Compound; Space group; Case; Functional; Remark; Result; lab value
alpha-quartz SiO2; P3221; -; CHGNet 0.3.0 (machine-learned potential); -; "Voigt–Reuss–Hill shear modulus 37.98 GPa; Young's modulus E in the Hill approximation 88.62 GPa; energy difference ΔE with respect to the P3121 phase 0.00 meV/atom; Poisson's ratio (Voigt–Reuss–Hill average) 0.167; aggregate compressional wave velocity V_P 6.283 km/s; isotropic aggregate V_S 3.973 km/s"; shear modulus 44.3 GPa (295 K, Voigt-Reuss-Hill average of measured elastic constants), Young's modulus 76 GPa (quartz, single crystal, whisker, tensile along whisker axis), Poisson's ratio 0.084 (alpha quartz), longitudinal speed of sound 6.06 km/s (quartz), transverse speed of sound 4.05 km/s (from the elastic constants, on a single crystal)
monoclinic Ga₅P₃AsSb; #8; -; PET-OMAD-S (machine-learned potential); -; "Voigt–Reuss–Hill shear modulus 36.45 GPa; Young's modulus E in the Hill approximation 92.63 GPa; Poisson's ratio (Voigt–Reuss–Hill average) 0.271; empirical-model Hv 5.503 GPa; aggregate compressional wave velocity V_P 4.920 km/s; isotropic aggregate V_S 2.759 km/s"; -
orthorhombic TaTi₂VSi₄; #25; -; PET-OMAD-S (machine-learned potential); doubtful: it relaxed to a cell whose proportions differ from the given one's by over 8%; "Voigt–Reuss–Hill shear modulus 53.05 GPa; Young's modulus E in the Hill approximation 142.4 GPa"; -
trigonal WSSe; #164; -; PET-MAD-S 1.6+D3(BJ) (machine-learned potential); -; "Voigt–Reuss–Hill shear modulus 32.67 GPa; Young's modulus E in the Hill approximation 81.64 GPa; stiffness matrix element C11 222.1 GPa; stiffness matrix element C12 51.91 GPa; stiffness matrix element C13 6.80 GPa; stiffness matrix element C33 49.94 GPa"; -
tetragonal NbAs; #109; in the NbP lattice; PBEsol; -; "Voigt–Reuss–Hill shear modulus 112.6 GPa; Young's modulus E in the Hill approximation 296.2 GPa; stiffness matrix element C11 409.5 GPa; stiffness matrix element C12 248.0 GPa; stiffness matrix element C13 204.5 GPa; stiffness matrix element C33 316.6 GPa"; -
trigonal CaSnPbCl₆; #149; -; PET-OMat-S (machine-learned potential); -; "Voigt–Reuss–Hill shear modulus 10.88 GPa; Young's modulus E in the Hill approximation 28.93 GPa; stiffness matrix element C11 43.77 GPa; stiffness matrix element C12 25.31 GPa; stiffness matrix element C13 22.14 GPa; stiffness matrix element C33 32.06 GPa"; -
tetragonal HfGeZr₂Se₈; #111; -; SevenNet-l3i5 (machine-learned potential); -; "Voigt–Reuss–Hill shear modulus 12.90 GPa; Young's modulus E in the Hill approximation 36.74 GPa; stiffness matrix element C11 104.2 GPa; stiffness matrix element C12 70.05 GPa; stiffness matrix element C13 66.07 GPa; stiffness matrix element C33 111.3 GPa"; -
HfSe2; P63/mmc; -; PBE+D3(BJ); -; "Voigt–Reuss–Hill shear modulus 18.74 GPa; Young's modulus E in the Hill approximation 48.64 GPa; relative energy (octahedral 1T polymorph taken as zero) 176.9 meV/atom"; -
rhombohedral GaAlNP; #160; -; PBEsol; -; "Voigt–Reuss–Hill shear modulus 59.16 GPa; Young's modulus E in the Hill approximation 151.7 GPa; stiffness matrix element C11 198.7 GPa; stiffness matrix element C12 65.91 GPa; stiffness matrix element C13 66.41 GPa; stiffness matrix element C33 255.2 GPa"; -
tetragonal Ti₂HfCN₂; #139; -; PET-MAD-S 1.6 (machine-learned potential); -; "Voigt–Reuss–Hill shear modulus 161.3 GPa; Young's modulus E in the Hill approximation 400.4 GPa; stiffness matrix element C11 452.1 GPa; stiffness matrix element C12 201.2 GPa; stiffness matrix element C13 107.8 GPa; stiffness matrix element C33 585.2 GPa"; -
L12 NbRh₃; -; -; CHGNet 0.3.0 (machine-learned potential); -; "Voigt–Reuss–Hill shear modulus 49.66 GPa; Young's modulus E in the Hill approximation 139.3 GPa; stiffness matrix element C11 278.1 GPa; stiffness matrix element C12 216.8 GPa; stiffness matrix element C44 68.65 GPa; Poisson's ratio (Voigt–Reuss–Hill average) 0.402"; -
trigonal PtNi₃Si₂; #164; -; SevenNet-0 (machine-learned potential); -; "Voigt–Reuss–Hill shear modulus 14.81 GPa; Young's modulus E in the Hill approximation 43.50 GPa; stiffness matrix element C11 274.4 GPa; stiffness matrix element C12 271.3 GPa; stiffness matrix element C13 175.4 GPa; stiffness matrix element C33 299.6 GPa"; -
rhombohedral GaAl₃As₃Bi; #160; -; r2SCAN; -; "Voigt–Reuss–Hill shear modulus 36.79 GPa; Young's modulus E in the Hill approximation 92.64 GPa; stiffness matrix element C11 118.5 GPa; stiffness matrix element C12 41.73 GPa; stiffness matrix element C13 30.72 GPa; stiffness matrix element C33 133.3 GPa"; -
hexagonal ZrNiP; #189; -; SevenNet-l3i5 (machine-learned potential); -; "Voigt–Reuss–Hill shear modulus 46.89 GPa; Young's modulus E in the Hill approximation 129.2 GPa; stiffness matrix element C11 216.9 GPa; stiffness matrix element C12 162.3 GPa; stiffness matrix element C13 142.6 GPa; stiffness matrix element C33 256.0 GPa"; -
Ca4BiAs; I4mm; -; PBE+D3; -; "Voigt–Reuss–Hill shear modulus 27.59 GPa; Young's modulus E in the Hill approximation 65.64 GPa; stiffness matrix element C11 65.07 GPa; stiffness matrix element C12 16.53 GPa; stiffness matrix element C13 15.62 GPa; stiffness matrix element C33 95.52 GPa"; -
Ag; -; -; SevenNet-0 (machine-learned potential); -; "Voigt–Reuss–Hill shear modulus 15.75 GPa; Young's modulus E in the Hill approximation 44.67 GPa; stiffness matrix element C11 104.2 GPa; stiffness matrix element C12 84.40 GPa; stiffness matrix element C44 21.49 GPa"; shear modulus 30.3 GPa (293 K, isotropic aggregate), Young's modulus 82.7 GPa (fcc), C11 124 GPa (fcc, 298 K), C12 93.4 GPa (fcc, 298 K), C44 46.1 GPa